Computed values

Calculations on Zn2Hg2S3Se (No. 156) with GGA-PBE yield a volume per atom of 24.3 Å³/atom.
With MACE-MPA-0 (machine-learned potential), we obtain for Pb2AlNbO6 (Pmm2) a volume per atom of 13.0 Å³/atom.
With GGA-PBEsol, we obtain for the lead cadmium telluride PbCdTe2 (No. 166) (-1.5% biaxial strain parallel to (0001)) a volume per atom of 29.7 Å³/atom.
With MACE-MPA-0 (machine-learned potential), we obtain for the tin germanide SnGe4 (No. 160) (+1.2% biaxial strain parallel to (010)) a volume per atom of 26.0 Å³/atom.
Calculations on the scandium gallium aluminum nitride Sc2Ga2AlN5 (No. 107) with GGA-PBE yield a volume per atom of 10.3 Å³/atom.
With PET-OMAD-S (machine-learned potential), we obtain for Nb2Mo2Se5S (Pm) a volume per atom of 18.5 Å³/atom.
With GFN1-xTB (tight binding), we obtain for the tantalum niobium molybdenum sulfide TaNbMo2S8 (No. 6) (-3.6% [010] uniaxial strain) a volume per atom of 16.1 Å³/atom.
With MEAM (force field), we obtain for titanium (No. 225) a volume per atom of 17.7 Å³/atom. In the lab, Ti (P63/mmc) shows a volume of 17.64 Å³/atom (diffraction).
Calculations on Zr4CAs4 (No. 139) (+4.5% biaxial strain parallel to (001)) with PET-MAD-S 1.6 (machine-learned potential) yield a volume per atom of 27.4 Å³/atom.
Calculations on Ga2In4P3As3 (No. 8) (-1.5% biaxial strain parallel to (001)) with PET-OMat-S+D3(BJ) (machine-learned potential) yield a volume per atom of 24.6 Å³/atom.
With r²SCAN, we obtain for SrTiO3 (Amm2) (-2% biaxial strain in the (010) plane) (remark: doubtful) a volume per atom of 11.7 Å³/atom. As measured, unstrained SrTiO3 (Pm-3m) has a volume of 11.91 Å³/atom (diffraction).
Calculations on the magnesium cadmium telluride MgCdTe2 (No. 115) (-1.2% [001] uniaxial strain) with GGA-PBEsol yield a volume per atom of 33.7 Å³/atom.
Calculations on the barium aluminum hafnium oxide BaAl2HfO6 (No. 155) with SevenNet-l3i5 (machine-learned potential) yield a volume per atom of 11.1 Å³/atom.
Calculations on perovskite sodium antimonate (No. 62) with GGA-PBEsol yield a volume per atom of 11.5 Å³/atom. In the lab, it shows a volume of 11.21 Å³/atom (diffraction).
With GGA-PBEsol, we obtain for HgZnO2 (P3m1) a volume per atom of 14.3 Å³/atom.
Calculations on GeSnS4 (No. 82) with GGA-PBEsol yield a volume per atom of 25.5 Å³/atom.